compound & space group & system & method & remark & result & observed \\
\hline
MnFeCoNi$_{5}$ & P4/mmm, tetragonal & on the lattice of MnFePtNi5 & r²SCAN & - & largest local magnetic moment (spin contribution) 3.614 μ_B & - \\
TaVO4 & Cmmm & spins alternating (001) planes & GGA-PBE & - & largest local magnetic moment (spin contribution) 1.665 μ_B; total energy referenced to the ferromagnetically initialised calculation 123.5 meV per V atom & - \\
Rb$_{4}$MnCu$_{3}$F$_{12}$ & Amm2, orthorhombic & - & r²SCAN & - & largest local magnetic moment (spin contribution) 4.430 μ_B & - \\
Li$_{3}$VO$_{3}$ & Fmm2, orthorhombic & - & PBE+U & - & largest local magnetic moment (spin contribution) 1.700 μ_B & - \\
cubic perovskite CaVO$_{3}$ & - & - & GGA-PBE & doubtful & largest local magnetic moment (spin contribution) 0.254 μ_B & - \\
Tl$_{2}$MnGeTe$_{4}$ & I-42m, tetragonal & +1.2% biaxial strain in the (001) plane & RPBE & - & largest local magnetic moment (spin contribution) 4.430 μ_B & - \\
FeNiHf$_{2}$O$_{6}$ & R3, rhombohedral & +1.5% biaxial strain in the (0001) plane & GGA-PBEsol & - & largest local magnetic moment (spin contribution) 3.671 μ_B; average in-plane stress (tensile positive) 5.901 GPa & - \\
VSeTe & - & two-dimensional structure, +1% uniaxial strain along a shortest lattice vector & GGA-PBEsol & - & largest local magnetic moment (spin contribution) 1.009 μ_B & - \\
hexagonal InMnO$_{3}$ & P6$_{3}$cm, hexagonal & - & r²SCAN & - & largest local magnetic moment (spin contribution) 3.680 μ_B & ordered moment 3.25 μB (for Mn, at 1.5 K, by neutron diffraction, on a powder) \\
LaCeBr6 & P-6 & +3% uniaxial strain along [0001] & HSE06 & - & largest local magnetic moment (spin contribution) 0.984 μ_B & - \\
MnPS3 & - & sheet, +1.5% biaxial strain in its plane & PBE+U & - & largest local magnetic moment (spin contribution) 4.579 μ_B & - \\
MgNi$_{6}$O$_{8}$ & P-1, triclinic & - & PBE+U & - & largest local magnetic moment (spin contribution) 1.720 μ_B & - \\
Ti$_{2}$CrFeO$_{6}$ & P1, triclinic & - & r²SCAN & - & largest local magnetic moment (spin contribution) 3.590 μ_B & - \\
Ca2VRuO6 & P21/c & - & r²SCAN & - & largest local magnetic moment (spin contribution) 1.290 μ_B & - \\
PbMn$_{2}$GeO$_{6}$ & P4mm, tetragonal & - & rev-vdW-DF2 & - & largest local magnetic moment (spin contribution) 2.609 μ_B & - \\
TaMo$_{3}$S$_{5}$Se$_{3}$ & P3m1, trigonal & +1% biaxial strain in the (0001) plane & rev-vdW-DF2 & doubtful & largest local magnetic moment (spin contribution) 0.196 μ_B & - \\
CeAuSb$_{2}$ & P4/nmm, tetragonal & - & LDA & - & largest local magnetic moment (spin contribution) 0.405 μ_B & ordered moment 1.8 μB (single crystal, for Ce, 2 K, neutron diffraction) \\
Na6MnCl8 & Fm-3m & - & GGA-PBEsol & - & largest local magnetic moment (spin contribution) 4.337 μ_B & - \\
YCrTeO$_{6}$ & P-31c, trigonal & - & r²SCAN & - & largest local magnetic moment (spin contribution) 2.850 μ_B & - \\
ZnCr$_{2}$O$_{2}$Se$_{2}$ & Cm, monoclinic & spins alternating (010) planes & PBEsol+U & - & largest local magnetic moment (spin contribution) 3.026 μ_B & - \\
CuAgCr$_{2}$Ti$_{2}$S$_{8}$ & Imm2, orthorhombic & - & LDA & - & largest local magnetic moment (spin contribution) 2.595 μ_B & - \\
HFeSe$_{2}$ & Pnnm, orthorhombic & +1% biaxial strain in the (001) plane & GGA-PBE & - & largest local magnetic moment (spin contribution) 0.867 μ_B; E$_{strained}$ − E$_{unstrained}$ 1.737 meV per atom; average in-plane stress (tensile positive) 1.704 GPa & - \\
MgRuO$_{3}$ & R-3, rhombohedral & - & HSE06 & doubtful: the run may have ended in a false, metastable or unconverged electronic or spin state & largest local magnetic moment (spin contribution) 0.000 μ_B & - \\
MnGeTe$_{2}$ & Pmmm, orthorhombic & - & rSCAN & - & largest local magnetic moment (spin contribution) 4.167 μ_B & - \\